Computed values

Task: estimate the DFT-PBEsol result for ordered Ge0.75Si0.25 (No. 12) ((100) biaxial strain, ε = +0.8%).
Answer: softest optical mode frequency at q = 0 (negative if unstable) 81.00 1/cm

Task: estimate the PET-OMat-S (machine-learned potential) result for AsB2N (No. 115).
Answer: mean atomic volume 9.7 A^3/atom

Task: estimate the DFT-r2SCAN result for CaGeHNi (No. 129).
Answer: density of states N(E) averaged over approximately EF ± 0.2 eV 0.335 states/eV per atom

Q: What does PET-MAD-S 1.6 (machine-learned potential) give for C2N3Ti5 (No. 166)?
A: The elastic stiffness coefficient c44 is 192.0 GPa, the Poisson's ratio (Hill) is 0.230, the longitudinal sound velocity vl (polycrystalline) is 9.714 km s⁻¹, the shear sound speed (polycrystalline) is 5.756 km s⁻¹ and the Debye temperature derived from elastic moduli is 886.4 K.
When C2N3Ti5 (alloy, Fm-3m) is measured, the Poisson's ratio is 0.212 (298 K, sound velocity).

Q: What does HSE06@PBE give for ilmenite-type LiNbO3 (R-3) (+2.4% biaxial strain in the (0001) plane)?
A: The theoretical bandgap is 5.84 eV.
When unstrained LiNbO3 (trigonal, R3c) is measured, the band gap is 4.0 eV.

Task: estimate the DFT-PBE result for SnSiO4 (P2) (-0.8% biaxial strain in the (100) plane).
Answer: strain energy 0.569 meV atom⁻¹ and direction-averaged in-plane stress σip (positive for tension) -0.483 GPa

Task: estimate the DFT-PBE result for ordered Ga0.5Al0.5As (No. 115) (cell parameters taken from GaAlP2) (remark: without LO-TO splitting).
Answer: highest Γ-point phonon frequency 408 1/cm

Task: estimate the SevenNet-l3i5 (machine-learned potential) result for Ge3Sn3N8 (R-3m) (+1% biaxial strain in the (11-20) plane).
Answer: strain energy 2.797 meV atom⁻¹ and direction-averaged in-plane stress σip (positive for tension) 3.657 GPa

Task: estimate the DFT-PBE result for Al7PAs6 (R3m) (+2.4% uniaxial strain along [0001]).
Answer: strain averaged over the two transverse directions -0.442 %

Q: What does DFT-r2SCAN give for Ge2TaZr (No. 123)?
A: The ΔHf is -0.38 eV per atom.

Task: estimate the DFT-PBE result for LiScF4 (R-3m) (at 1.5 GPa).
Answer: lattice parameter along the a axis 3.701 angstrom, unit-cell parameter c 17.02 angstrom, density 3.156 g/cm^3, ⟨dNN⟩ 2.111 angstrom, minimum first-shell distance around Li 2.299 angstrom and longest Li–X distance (X = first-shell neighbor) 2.313 angstrom

Q: What does PBE+U give for Ag2Hf2MnF14 (C2/m)?
A: The ΔHf is -3.15 eV per atom.

Task: estimate the DFT-HSE06 result for a sheet of GeS2.
Answer: theoretical bandgap 2.53 eV

Task: estimate the DFT-r2SCAN result for CuRh (No. 221).
Answer: net magnetic moment μ 0.59 μ_B/atom

Task: estimate the PBE+U result for Fe2MoO6 (No. 136).
Answer: ΔHf -1.82 eV per atom

Task: estimate the DFT-r2SCAN result for BaO6SrZr2 (No. 123) ([100], [001] shear strain component = +1.8%) (remark: doubtful).
Answer: hole effective mass (harmonic mean over directions) 1.276 mₑ

Task: estimate the DFT-PBEsol result for AlGa3In2P6 (No. 8) (+3% [010] uniaxial strain).
Answer: theoretical bandgap 1.01 eV

Q: What does GW (G0W0@PBE) give for NbO6Rb2Ta (No. 225) (cell parameters taken from K2TaNbO6)?
A: The theoretical bandgap is 2.68 eV.

Task: estimate the DFT-PBE result for GeSi5N8 (Pm).
Answer: minimum first-shell distance around N 1.726 angstrom and longest N–X distance (X = first-shell neighbor) 1.847 angstrom

Task: estimate the DFT-r2SCAN result for Te2Zr (No. 64) (remark: doubtful: it includes the strain energy of another functional's geometry).
Answer: ΔHf -1.06 eV per atom
Measurements on Te2Zr (P-3m1) find a formation enthalpy of -294.1 kJ/mol (powder, 298.15 K, fluorine combustion calorimetry).

Task: estimate the DFT-PBE result for GeMn (No. 198).
Answer: mean atomic volume 13.5 A^3/atom

Task: estimate the revPBE result for MgO3Si (No. 161) (-2.4% [1-100] uniaxial strain).
Answer: strain energy 6.289 meV atom⁻¹ and stress along the uniaxial loading direction (positive for tension) -9.277 GPa

Q: What does r²SCAN+D3(BJ) give for MgZn4O5 (R-3m)?
A: The electron band mass is 0.25 mₑ.

Q: What does DFT-r2SCAN give for C5Ta2Ti2V (No. 166) ((0001) biaxial strain, ε = +1.5%) (remark: doubtful: the k-mesh, or the interpolation on it, may be too coarse)?
A: The density of states N(E) averaged over approximately EF ± 0.2 eV is 0.351 states/eV per atom.